Simulation summary

Task: estimate the PBEsol result for GaAl₃N₄ (No. 9).
Answer: volume 10.7 Å³ per atom

Q: What does PBE give for Ta2NbAl9 (Fmmm) (-0.8% uniaxial strain along [001])?
A: The lattice constant a is 5.461 Å, the lattice constant b is 8.605 Å, the lattice constant c is 16.24 Å, the density is 6.074 g/cm³, the mean distance to the nearest neighbour is 2.704 Å and the shortest distance from Ta to its first shell of neighbours is 2.704 Å.

Q: What does GFN1-xTB (tight binding) give for 3R-MoSe₂ (No. 160) (under biaxial strain of +1.5% in the (0001) plane, other dimensions fixed) (remark: doubtful: it relaxed to a cell whose proportions differ from the given one's by over 8%; without LO-TO splitting)?
A: The top optical phonon is 284 cm⁻¹.
In the lab, MoSe2 (bilayer, P63/mmc) shows a highest zone-centre phonon of 354 cm⁻¹ (few layers, 2 layers, 4 K, near-resonant Raman).

Q: What does HSE06@PBE give for WMoSe₃Te (No. 156) (-1.5% uniaxial strain parallel to [11̄00])?
A: The calculated smallest direct gap is 1.682 eV.

Q: What does MACE-MPA-0+D3(BJ) (machine-learned potential) give for HfSSe (No. 10) (+1.5% equibiaxial strain in (100)) (remark: without LO-TO splitting)?
A: The top optical phonon is 300 cm⁻¹.

Q: What does SevenNet-0 (machine-learned potential) give for HfZrCSe (No. 160) (-2.4% equibiaxial strain in (0001))?
A: The volume is 15.9 Å³ per atom.

Q: What does PBEsol give for a sheet of AgBiCl₄ (uniaxial Δa/a_0 = +4%, with a the shortest lattice vector)?
A: The mean electron mass is 0.52 electron masses.

Task: estimate the LDA result for a sheet of In₆TeS₂Se₃ (strained -1.2% along both in-plane axes).
Answer: ionization potential 6.09 eV